Simulation summary

According to rVV10, GaCd2NaSe2S2 (space group Fmm2) has a calculated band gap of 1.18 eV.
At the LAK level, Zr3Si5 (space group P-62m) shows a volume of 17.0 Å³/atom.
At the DFT (r2SCAN) level, ZnHgSeTe (space group Cc) shows a calculated band gap of 0.41 eV.
At the hybrid DFT (HSE06) level, Ba2InO4 (space group I4/mmm) shows a density of states within about 0.2 eV of the Fermi level of 0.419 states/eV per atom.
At the DFT (PBEsol) level, La2Te3 (space group R-3c) shows a long-wavelength refractive index (mean over directions) of 2.897.
At the DFT (r2SCAN) level, Pb4SSeTe2 (space group P3m1) (remark: doubtful) shows a mean electron effective mass of 0.57 m_e.
At the hybrid DFT (HSE06) level, NbRu2 (space group Immm) shows a calculated band gap of 0.00 eV.
According to r2SCAN+SOC, NbTiN2 (space group Pmm2) has a density of states within about 0.2 eV of the Fermi level of 0.586 states/eV per atom and a mean Fermi velocity of 2.865 10⁵ m/s.
At the PET-OMAD-S (machine-learned potential) level, W3VCN3 (space group P-6m2) shows a lowest optical phonon at the zone centre (negative if imaginary) of 139.9 cm⁻¹.
At the HSE12+SOC level, Ti2Mo2CN3 (space group Imm2) shows a density of states within about 0.2 eV of the Fermi level of 0.369 states/eV per atom.
According to DFT (PBEsol), CdRbSbBr3Cl3 (space group P1) (-0.8% uniaxial strain along [100]) has a static dielectric constant of 10.9.
At the mBEEF level, Nb3W5 (space group P-4m2) shows a formation energy of 0.17 eV/atom.
At the DFT (r2SCAN) level, K2TeI4 (space group I4/mmm) shows a lattice constant a of 8.347 Å, a lattice constant c of 9.063 Å, a density of 3.752 g/cm³ and a mean distance to the nearest neighbour of 3.193 Å.
According to DFT (PBEsol), Au2TeS (space group Cmc21) (remark: doubtful) has a lattice constant b of 12.17 Å.
According to TM, Cu4AgTi (space group F-43m) (+4.5% shear strain between [001] and [110]) has a density of states within about 0.2 eV of the Fermi level of 0.676 states/eV per atom.
According to DFT (LDA), HgMg3Te3Se (space group R3m) has a calculated band gap of 1.04 eV.
According to DFT (LDA), C11b PdTi2 has a volume of 15.1 Å³/atom. Experimentally, it has a volume of 16.00 Å³/atom (diffraction).
At the hybrid DFT (HSE06) level, Ac2CaO4 (space group I4/mmm) shows a formation energy of -3.04 eV/atom.
According to DFT (r2SCAN), TaCo2P2 (space group P-3m1) has a phonon-limited resistivity at 300 K of 20.7 μΩ cm.
At the DFT (LDA) level, CoMn3Ni4 (space group P4/mmm) (+2.4% uniaxial strain along [110], other dimensions held) (remark: not the ground state) shows a density of states within about 0.2 eV of the Fermi level of 1.513 states/eV per atom, a spin polarisation near the Fermi level of 4.77 % and a largest spin moment on one atom of 1.679 μB.
At the r2SCAN+SOC level, Ga2AlW6C3 (space group Cm) shows a formation energy of 0.09 eV/atom.
At the DFT (PBEsol) level, YLa4Si2O12 (space group Cm) shows a density of states within about 0.4 eV of the Fermi level of 0.586 states/eV per atom, a shear modulus (Hill average) of 58.40 GPa, a Young's modulus (Hill average) of 155.1 GPa, a highest zone-centre vibration of the computed cell of 684.8 cm⁻¹, a Poisson's ratio (Hill average) of 0.328 and a longitudinal speed of sound in a polycrystal of 6.315 km/s.
At the rev-vdW-DF2 level, Pd5NiHf3Mg3 (space group Cmm2) (at 8 GPa) shows a calculated band gap of 0.00 eV.
According to DFT (r2SCAN), AgKO2 (space group C2/c) (remark: without LO-TO splitting) has a highest zone-center phonon frequency of 596 cm-1.